Formula, Space group, Case, Functional, Remark, Result, measured
orthorhombic GaMoO4, Cmmm, -, hybrid DFT (HSE06), -, average volume per atom 10.3 Å³/atom, -
tetragonal Ga3ZnBa, I-4m2, -, PET-MAD-S 1.6 (machine-learned potential), -, min. optical phonon freq. at Γ (imag. as negative) 48.14 cm⁻¹, -
PdAuAgIn, P42/mmc, -, DFT (PBEsol), -, calculated VBM–CBM gap 0.00 eV, -
TaNb, Fd-3m, -, LAK, -, average volume per atom 19.1 Å³/atom, -
monoclinic Na5KH4F2, Cm, -, r2SCAN+D3(BJ), doubtful: it includes the strain energy of another functional's geometry, excess enthalpy over a mechanical mixture of P-3m1 K3H2F and P-3m1 Na3H2F 26.66 meV atom⁻¹, -
orthorhombic CrTi2, Cmcm, uniaxially strained by +1.2% along [010], DFT (PBEsol), -, min. optical phonon freq. at Γ (imag. as negative) 116.1 cm⁻¹, -
Y3PdAl3Ge2, P-62m, -, HLE17, -, D(E) averaged from about 0.2 eV below to about 0.2 eV above EF 0.490 states/eV per atom, -
CaWO4, I41/a, -, DFT (r2SCAN), without LO-TO splitting, highest-frequency Γ mode without LO–TO splitting 922 cm⁻¹, "highest zone-centre phonon = 912 cm⁻¹ (scheelite, quoted from earlier observation)"
CrRu2In, R-3m, -, hybrid DFT (HSE06), not the ground state, D(E) averaged from about 0.4 eV below to about 0.4 eV above EF 0.480 states/eV per atom; spin polarization near the Fermi level -14.24 %; largest atomic spin magnetic moment 3.265 μ_B, -
GeSiO4, P21/c, -, PBEsol0+SOC, -, calculated VBM–CBM gap 5.91 eV, -
trigonal ZnCoSr2O2Se2, P3m1, -, DFT (r2SCAN), not the ground state; without LO-TO splitting, highest-frequency Γ mode without LO–TO splitting 630 cm⁻¹, -
tetragonal CdMgSi2As4, I-4, -, rev-vdW-DF2, -, calculated VBM–CBM gap 1.09 eV, -
monoclinic NbRbCs2Se3Te, Cm, -, vdW-DF3-opt2, -, average volume per atom 38.9 Å³/atom, -
tetragonal In3HfSc2, P4/mmm, -, N12, -, D(E) averaged from about 0.4 eV below to about 0.4 eV above EF 0.854 states/eV per atom, -
tetragonal AlAu8, I4/mmm, -, HSE03, doubtful, D(E) averaged from about 0.2 eV below to about 0.2 eV above EF 0.284 states/eV per atom, -
cubic Al4HfSc, F-43m, -, DFT (PBEsol), -, Hill-averaged Poisson ratio 0.174; polycrystalline longitudinal sound velocity 6.574 km s⁻¹; polycrystalline shear wave velocity 4.131 km s⁻¹; θD from elastic constants 523.8 K, -